DFT results

Rb2Sn2BrF5 (Cm, No. 8); HSE06; calculated minimum vertical gap between the valence and conduction bands: 4.73 eV; mass density: 3.58 g/cm³; signed distance to the hull of all other phases (positive above): 14 meV atom⁻¹
BiSeI (Pnma, No. 62); HSEsol; calculated minimum vertical gap between the valence and conduction bands: 2.16 eV; mass density: 7.09 g/cm³; signed distance to the hull of all other phases (positive above): -21 meV atom⁻¹ [experiment: density = 7.16 g/cm³ (298 K, X-ray); BiSeI (Pnma): smallest direct gap = 1.39 eV (film, room-temperature photoluminescence peak)]
NaCaAlF6 (P-6c2); HSE06; calculated minimum vertical gap between the valence and conduction bands: 9.28 eV
Al(OH)F2·H2O (C2/m); r2SCAN+rVV10; calculated minimum vertical gap between the valence and conduction bands: 6.39 eV
ZrI3 (Pmmn, No. 59); HSE06; calculated minimum vertical gap between the valence and conduction bands: 0.98 eV
BaAg2SnS4 (I222, No. 23); HSE06; calculated minimum vertical gap between the valence and conduction bands: 1.87 eV
LiGeP (R3m, No. 160); HSE06; calculated minimum vertical gap between the valence and conduction bands: 2.05 eV
Y2BrCl2 (C2/m, No. 12); HSE06; calculated minimum vertical gap between the valence and conduction bands: 1.27 eV
LiAgIn2Te4 (P2221, No. 17); HSE06; calculated minimum vertical gap between the valence and conduction bands: 1.57 eV
Tl3HgBr5 (I4/mcm, No. 140); HSE06; calculated minimum vertical gap between the valence and conduction bands: 2.55 eV
Li2CdAl2Te5 (Cm, No. 8); HSEsol; calculated minimum vertical gap between the valence and conduction bands: 2.04 eV; mass density: 4.53 g/cm³; signed distance to the hull of all other phases (positive above): 21 meV atom⁻¹
Zn3MoN4 (I-42m, No. 121); r2SCANh; calculated minimum vertical gap between the valence and conduction bands: 2.83 eV; mass density: 6.01 g/cm³; signed distance to the hull of all other phases (positive above): 14 meV atom⁻¹
SrBe3O4 (P6322, No. 182); r2SCANh; calculated minimum vertical gap between the valence and conduction bands: 5.80 eV; mass density: 3.67 g/cm³
Li2CoH7 (Imm2, No. 44); HSE06; calculated minimum vertical gap between the valence and conduction bands: 4.95 eV
CeOBr2 (P63/mmc); HSE06; calculated minimum vertical gap between the valence and conduction bands: 2.05 eV
CuMgF4 (I41md, No. 109); r2SCAN; calculated minimum vertical gap between the valence and conduction bands: 1.11 eV
Ba3Bi2Te2S4 (R-3m, No. 166); HSE06; calculated minimum vertical gap between the valence and conduction bands: 1.18 eV
Pb2PdF6 (Cmce, No. 64); r2SCAN+rVV10; calculated minimum vertical gap between the valence and conduction bands: 1.79 eV
Ba2NiTeO6 (Fm-3m, No. 225); HSE06; calculated minimum vertical gap between the valence and conduction bands: 3.33 eV
Hg2AsF6 (P21/c, No. 14); r2SCAN; calculated minimum vertical gap between the valence and conduction bands: 1.07 eV
CrVO3F (P21, No. 4); r2SCAN+U; calculated minimum vertical gap between the valence and conduction bands: 0.99 eV
Na2CrO4 (Cmcm); HSE06; calculated minimum vertical gap between the valence and conduction bands: 4.28 eV
K3Ag3As2 (R-3m, No. 166); HSE06; calculated minimum vertical gap between the valence and conduction bands: 1.82 eV; mass density: 4.30 g/cm³; signed distance to the hull of all other phases (positive above): -62 meV atom⁻¹
Na2CuAlP2 (P-4m2, No. 115); HSE06; calculated minimum vertical gap between the valence and conduction bands: 1.50 eV
KHAs2O6 (C2, No. 5); HSE06; calculated minimum vertical gap between the valence and conduction bands: 5.30 eV; mass density: 2.48 g/cm³
Ba2BiAcO6 (Fm-3m, No. 225); HSE06; calculated minimum vertical gap between the valence and conduction bands: 4.06 eV
Al2Hf5S12 (P-3m1, No. 164); HSE06; calculated minimum vertical gap between the valence and conduction bands: 2.05 eV
Na2SrP4O12 (I-4); HSE06; calculated minimum vertical gap between the valence and conduction bands: 7.36 eV
PbCdOF2 (P3m1, No. 156); HSE06; calculated minimum vertical gap between the valence and conduction bands: 3.39 eV
BiCuS2 (R-3m, No. 166); HSE06; calculated minimum vertical gap between the valence and conduction bands: 1.56 eV [experiment: BiCuS2 (Pnma): band gap = 1.65 eV (approximate value)]
RbLiAu2S2 (Cmme, No. 67); HSE06; calculated minimum vertical gap between the valence and conduction bands: 2.61 eV
Ba2CaPoO6 (Fm-3m, No. 225); r2SCANh; calculated minimum vertical gap between the valence and conduction bands: 3.29 eV; calculated band gap including spin-orbit coupling: 3.33 eV; mass density: 6.56 g/cm³; signed distance to the hull of all other phases (positive above): 5 meV atom⁻¹